Calculated properties

Compound	Space group	Method	Remark	Top optical phonon [cm⁻¹]	measured
Ca2ZnSO6	No. 148	MACE-MPA-0 (machine-learned potential)	without LO-TO splitting	707	-
NaNi2In2	No. 12	hybrid DFT (HSE06)	without LO-TO splitting	254	-
CuRuAl12	No. 148	MACE-MPA-0 (machine-learned potential)	without LO-TO splitting	344	-
Mn2Mg5Ga	No. 55	PET-OMat-S (machine-learned potential)	without LO-TO splitting	300	-
In2SnCl4	C2/m	PET-OMat-S (machine-learned potential)	without LO-TO splitting	187	-
W16AgAu	No. 12	EAM (force field)	without LO-TO splitting	229	-
C2H12Ga2N2	No. 14	rVV10	without LO-TO splitting	3320	-
Co2Cu	No. 164	EAM (force field)	without LO-TO splitting	267	-
La2Ir4GaGe3	P-4m2	DFT-PBEsol	without LO-TO splitting	272	-
CrMoN2	P4/mmm	MACE-MPA-0 (machine-learned potential)	without LO-TO splitting	348	-
RbScTe2	No. 166	DFT (LDA)	without LO-TO splitting	240	-
RuNiAg2Al6	No. 38	PET-OMat-S (machine-learned potential)	without LO-TO splitting	334	-
V4NbGa3	No. 139	PET-OMat-S (machine-learned potential)	without LO-TO splitting	277	-
YAgAl	No. 44	DFT-PBEsol	without LO-TO splitting	288	-
C24H22N2O4	No. 2	rVV10	without LO-TO splitting	3149	-
Sn2Zn2SeTe3	P3m1	SevenNet-0+D3(BJ) (machine-learned potential)	without LO-TO splitting	186	-
CaAgAl4Ge2	No. 166	PET-OMat-S (machine-learned potential)	without LO-TO splitting	283	-
YNiMn	No. 51	MACE-MPA-0 (machine-learned potential)	doubtful: it relaxed to a cell whose proportions differ from the given one's by over 8%; without LO-TO splitting	229	-
Hg6S2SeTe3	No. 12	PET-OMat-S (machine-learned potential)	without LO-TO splitting	136	-
FePd2PtNi4	No. 47	EAM (force field)	without LO-TO splitting	267	-
BaAl2ZrO6	No. 155	DFT-PBEsol	without LO-TO splitting	750	-
Nb4Pt3Rh	No. 47	PET-OMat-S (machine-learned potential)	without LO-TO splitting	237	-
MgSn3N4	No. 139	MACE-MPA-0 (machine-learned potential)	without LO-TO splitting	275	-
Mg4GaSn5	No. 123	DFT-PBEsol	without LO-TO splitting	201	-
Cs3RbI4	Im-3m	PET-MAD-S 1.6 (machine-learned potential)	without LO-TO splitting	74	-
V5Ge	P-62m	MACE-MPA-0 (machine-learned potential)	without LO-TO splitting	195	-
W2Pd3Pt3	No. 21	DFT-PBEsol	without LO-TO splitting	232	-
hcp Sn	-	SevenNet-l3i5 (machine-learned potential)	without LO-TO splitting	72	Sn (beta-Sn, body-centred tetragonal, I41/amd): highest zone-centre phonon 125.1 cm⁻¹ (300 K, Raman scattering)
VPtSSe3	No. 156	rVV10	without LO-TO splitting	268	-
TiVMo2N4	No. 156	PET-MAD-S 1.6 (machine-learned potential)	without LO-TO splitting	583	-
FeCo3Pt3	No. 8	MACE-MPA-0 (machine-learned potential)	without LO-TO splitting	221	-
Y3Co2Sn3	No. 12	MACE-MPA-0 (machine-learned potential)	without LO-TO splitting	236	-